Task: estimate the HSE06+D3 result for β-lead(II) oxide (at p = 0.5 GPa).
Answer: computed min. direct gap 3.377 eV and m_h* (harmonic average over directions) 7.016 m₀
In the lab, PbO (P4/nmm) at ambient pressure shows a smallest direct gap of 2.84 eV (300 K, optical absorption).

Task: estimate the hybrid DFT (HSE06) result for InTlF6 (R-3) (on the lattice of BiTlF6).
Answer: computed min. direct gap 4.313 eV

Task: estimate the DFT (LDA) result for SnGeO2 (Pc) (+1% biaxial strain in the (010) plane, other dimensions held).
Answer: computed min. direct gap 1.881 eV

Q: What does HSE06+D3(BJ) give for C6H2F4 (P21/c) (at 4 GPa)?
A: The computed min. direct gap is 5.273 eV.

Q: What does BLYP give for Mg3SSe2 (#156)?
A: The computed min. direct gap is 2.858 eV.

Q: What does DFT (PBEsol) give for BiO2SbSr2Te3 (#8)?
A: The computed min. direct gap is 0.863 eV.

Task: estimate the optB86b-vdW result for C2H3AuClN (#11) (at p = 0.5 GPa).
Answer: computed min. direct gap 3.446 eV

Q: What does hybrid DFT (HSE06) give for ordered Ge0.75Si0.25 (#11) (biaxial ε_∥ = -1%, (001) plane)?
A: The computed min. direct gap is 0.491 eV.

Task: estimate the r2SCAN50 result for indium monosulfide (InS) (#58) (+1% strain applied along the [001] axis).
Answer: computed min. direct gap 4.920 eV
Experiment gives unstrained InS (orthorhombic, Pnnm) a smallest direct gap of 2.58 eV (single crystal, 10 K, optical absorption).

Q: What does HSE06@PBE give for ordered Ga0.375Al0.625As (#1)?
A: The computed min. direct gap is 2.068 eV.

Task: estimate the rVV10 result for C4H9NO4Se (#7).
Answer: computed min. direct gap 3.644 eV

Task: estimate the hybrid DFT (HSE06) result for CaH6LuNa (#174) (biaxially strained by +1.6% in the (11-20) plane, cell otherwise fixed).
Answer: computed min. direct gap 4.754 eV, ΔE vs. the undeformed cell 1.956 meV atom⁻¹ and mean biaxial stress (tension positive) 1.999 GPa

Task: estimate the B3PW91 result for MgAgAs-type GePtTi (biaxial ε_∥ = +1.2%, (110) plane).
Answer: computed min. direct gap 2.851 eV

Q: What does hybrid DFT (HSE06) give for Ga2Hg3O6 (#167) (at the lattice parameters of Sr3Ga2O6)?
A: The computed min. direct gap is 2.542 eV.

Task: estimate the hybrid DFT (HSE06) result for Ag2CeK2S4 (#12) (-3% strain applied along the [001] axis) (remark: doubtful: the pseudopotential, basis or grid may have caused an error).
Answer: computed min. direct gap 1.643 eV

Task: estimate the AK13 result for BeNa2P2Pb (#156) (biaxial ε_∥ = -1%, (0001) plane).
Answer: computed min. direct gap 2.313 eV